Calculated properties

Crystal	Space group	Case	Theory	Remark	Result	experiment
TiV3	P4/nmm	-	GGA-PBEsol	-	cell volume per atom 14 Å³/atom	-
orthorhombic Hf2TiN	Cmmm	-	OFR2	doubtful: it includes the strain energy of another functional's geometry	E_f -0.9 eV atom⁻¹	-
monoclinic MgSnPAs	Cc	-	MS-B86bl	doubtful: it includes the strain energy of another functional's geometry	E_f -0.3 eV atom⁻¹	-
GeSeS	Pmmn	4 + 4 superlattice	rev-vdW-DF2	-	cell volume per atom 24 Å³/atom	-
orthorhombic SrIrO3	Cmcm	-	r2SCAN meta-GGA	-	electronic density of states near the Fermi level (within about 0.4 eV) 0.325 states/eV per atom; spin polarisation of the electronic states near the Fermi level -31.82 %; maximum site-projected spin moment 0.490 Bohr magnetons	-
tetragonal ScHfRuCo	P4mm	-	GGA-PBEsol	-	cell volume per atom 16 Å³/atom	-
Ac2H2ClFI2	R3m	1 + 1 superlattice	r²SCAN+D3(BJ)	-	cell volume per atom 26 Å³/atom	-
tetragonal Eu2HFCl2	P-4m2	1 + 1 superlattice	HSE06 hybrid DFT	-	magnetization M 2.3 μ_B/atom	-
orthorhombic RbF	Cmcm	-	r²SCAN+rVV10	-	cell volume per atom 20 Å³/atom	RbF (Fm-3m): volume 22.43 Å³/atom (diffraction)
tetragonal Hf4MnFe3	P4/mmm	-	GGA-PBEsol	-	magnetization M 0.0 μ_B/atom	-
TaNbGaC	Pc	2 + 2 superlattice	r2SCAN meta-GGA	-	electronic density of states near the Fermi level (within about 0.4 eV) 0.325 states/eV per atom	-
Cr2CN	C2/m	2 + 2 superlattice	GGA-PBEsol	-	cell volume per atom 8 Å³/atom	-
tetragonal SrCuAlN	P4/nmm	-	HSE12s	doubtful	electronic density of states near the Fermi level (within about 0.4 eV) 0.226 states/eV per atom	-
MnCu4ZnGa2	P4/mmm	-	WC	-	magnetization M 0.4 μ_B/atom	-
ZrTaV4	F-43m	1 + 1 superlattice	PBEsol+DMFT	-	highest long-lived on-site d-electron moment in the paramagnetic (PM) phase 0.283 Bohr magnetons; maximum instantaneous local moment of a d shell 1.894 Bohr magnetons; QP mass enhancement 1.198	-
tetragonal Au4Ni	I4/mmm	-	GGA-PBEsol	-	E_f 0.0 eV atom⁻¹	-
cubic Co2FeGa	Fm-3m	-	GGA-PBEsol	-	theoretical density 9.044 g/cc; mean NN distance 2.439 Å; unit-cell edge length a 5.634 Å; average distance from Ga to its 8 nearest neighbors 2.439 Å	a = 5.737 Å (298 K)
trigonal BiInAsP	P3m1	3 + 3 superlattice	GGA-PBEsol	-	electronic density of states near the Fermi level (within about 0.4 eV) 0.440 states/eV per atom	-
hexagonal Hf4AgHgN2	P-6m2	1 + 1 superlattice	HSE06 hybrid DFT	-	cell volume per atom 16 Å³/atom	-
tetragonal VCrPt2	P4/mmm	2 + 2 superlattice	GGA-PBEsol	-	electronic density of states near the Fermi level (within about 0.4 eV) 1.023 states/eV per atom; spin polarisation of the electronic states near the Fermi level 15.55 %; maximum site-projected spin moment 0.636 Bohr magnetons	-
AgAuAl2	Pm	3 + 3 superlattice	HSE06 hybrid DFT	-	cell volume per atom 17 Å³/atom	-
monoclinic LiTlBr2Cl2	P21/m	2 + 2 superlattice	rev-vdW-DF2	-	bulk elastic modulus 18 GPa	-
PbAt2	-	sheet	r²SCAN+rVV10+SOC	-	calculated bandgap energy 1.2 eV	-
wurtzite MgS	P63mc	-	HSE06 hybrid DFT	-	mh* (harmonic average over directions) 0.703 m_e	-